DFT results

- lead monoselenide in Cmcm: r2SCAN+rVV10 volume 28.4 Å³ per atom; vs experiment: PbSe (Fm-3m): volume = 28.71 Å³/atom (diffraction)
- YNiAl4 in Cmcm: PBE formation energy -0.56 eV per atom; vs experiment: formation enthalpy = -327 kJ/mol (high-temperature direct synthesis calorimetry)
- graţianite (Bi2MnS4): r2SCAN+rVV10 largest atomic moment 4.33 μB, magnetisation 0.00 T, lead of parallel spins over the best other order -16 meV per magnetic atom
- NaBa2CuO4 in I4/mmm, compare: mixture: PBEsol volume in PBEsol 15.63 Å³ per atom, formation energy in PBEsol -1.871 eV per atom
- PbCu2F6 in C2: r2SCAN magnetic moment 0.00 μB per atom
- Mn2FeCl6 in P21212: r2SCAN+U+rVV10 largest altermagnetic splitting 0.39 eV, mean altermagnetic splitting 0.088 eV, lead of the best altermagnetic order over the best other 5.1 meV per magnetic atom
- NaCoF4 in P21/c: r2SCAN+U density 3.50 g/cm³, energy above competing phases -28 meV/atom
- NaBi3O4Cl2 in Amm2: HSE06 with spin-orbit coupling calculated band gap 3.11 eV; vs experiment: NaBi3O4Cl2 (alloy, I4/mmm): band gap = 3.04 eV (UV-vis diffuse reflectance)